## ordered Sn0.5Ge0.5Se (P2_1/m)
GW (G0W0 from PBEsol) results
theoretical smallest direct gap: 1.024 eV

## CdZnSSe (P3m1), +1.5% (0001) biaxial strain
PBE results
theoretical smallest direct gap: 0.833 eV
measured: Cd0.5Zn0.5S0.5Se0.5 (wurtzite, P63mc): band gap 2.43 eV (film, 300 K, optical transmission)